1. Pt₅Ni, (010) slab, about 12 Å thick, with Ir for the outermost Pt: PBEsol E_vac − EF 5.75 eV
2. C₂N₂H₅Cl in Cmc2₁, #36, two-dimensional crystal, 1 layer: SevenNet-0+D3(BJ) (machine-learned potential) (remark: doubtful: it relaxed to a cell whose proportions differ from the given one's by over 8%) cleaving energy 0.18 J/m²
3. LaRuFeSi₂ (100) surface in I-4m2, #119, 8.2 Å film: r2SCAN (remark: doubtful) E_vac − EF 3.88 eV
4. Ba₂AgCu in Pmc2₁, #26, Sr atom occupying a Ba lattice site (next to 4 Ag and 3 Cu), 1 in 16: r2SCAN N(E) within ~0.4 eV of EF 0.667 states/eV per atom
5. Pd₇Ge in Fm-3m, #225, neutral Pd vacancy defect (next to 12 Pd), 32-atom cell, Pd-rich: r2SCAN energy of formation 1.19 eV
6. ordered MgS₀.₈Se₀.₂ in I4/mmm, #139, Au atom occupying a Mg lattice site (next to 2 S and 4 Se), 1 in 25: DSH theoretical widest gap in the density of states around EF 1.498 eV, theoretical HOMO-LUMO energy gap ΔEHL 0.000 eV
7. VNiP in P-62m, Cu substituting for Ni, 1 in 9: LDA (remark: doubtful: the average over energy may be far from the value at the Fermi level itself, and can even change the other way) N(E) within ~0.4 eV of EF 0.931 states/eV per atom
8. Ga₂Te₅ in Cmc2₁, #36, two-dimensional crystal, 2 layers: HSE12s (remark: doubtful) E_vac − E_CBM 3.95 eV
9. VPdAu in I4mm, (110) surface, 13.6 Å film: HSE06 magnetization M 0.88 Bohr magnetons per atom
10. Hf₂TiTe₆ in R-3, #148, neutral Cu in an interstitial position, 36-atom cell, from the pure elements: r2SCAN+D3(BJ) energy of formation 0.55 eV
11. Ca₂CdAsSb in Cmc2₁, #36: PBEsol theoretical widest gap in the density of states around EF 0.726 eV, theoretical HOMO-LUMO energy gap ΔEHL 0.726 eV
12. Rb₂KRhF₆ in Fm-3m, #225: PBEsol mean atomic volume 17.5 Å³/atom [experiment: volume = 17.48 Å³/atom (diffraction)]
13. RbMo₃Se₃ (0001) surface in P6₃/m, #176, 8.9 Å film: PET-MAD-S 1.6 (machine-learned potential) surface energy σ 0.91 J/m²
14. CsGaP in Immm, Ge substituting for P, 1 in 10: HSE06 N(E) within ~0.4 eV of EF 0.169 states/eV per atom
15. Heusler Co₂FeSi, Pt atom occupying a Si lattice site, 1 in 8: PBEsol (remark: doubtful: two programs disagree under PBEsol) N(E) within ~0.4 eV of EF 0.961 states/eV per atom, total magnetization of the cell 41.22 μB
16. Ga6PAs5 in Cm: PBEsol ΔEf -0.33 eV atom⁻¹
17. Co5Ga3 in Cmmm, neutral Ga vacancy (14-fold site), 32-atom cell, Co-rich: r2SCAN energy of formation 2.23 eV
18. ordered In₀.₇₅Ga₀.₂₅Te (11-20) surface in R-3m, #166, 10.7 Å film: PBEsol E_vac − EF 4.38 eV
19. MnPt₆Zn₅ in Cmmm, #65: PBEsol (remark: not the ground state) N(E) within ~0.4 eV of EF 0.274 states/eV per atom, degree of spin polarisation around EF 2.35 %, VRH shear modulus G 76.11 GPa, VRH Young's modulus 202.9 GPa, maximum local spin moment 3.741 μB, isotropic Poisson ratio (VRH) 0.333
20. Co3NiSi8 in P4/mmm, Fe substituting for Co (site 1 of 2), 1 in 12: PBEsol energy of substitution 0.51 eV
21. Ba3SiO5 in I4/mcm, Ir substituting for Si, 1 in 4: mTASK total magnetization of the cell 1.001 μB, maximum local spin moment 0.623 μB
22. Ag2SnTiS4 in Pmn21: PBEsol minimum optical phonon frequency ω_min at the Γ point (imaginary modes negative) 19.99 cm-1
23. ordered AlAs₀.₄Sb₀.₆ in R3m, #160, neutral Al vacancy defect (site 1 of 5), 40-atom cell, from the pure elements: r2SCAN+D3(BJ)-ATM (remark: doubtful) energy of formation 2.62 eV
24. Ge₆TeSe₅ in Cm, #8: r2SCAN (remark: doubtful) electron effective mass 0.24 m_0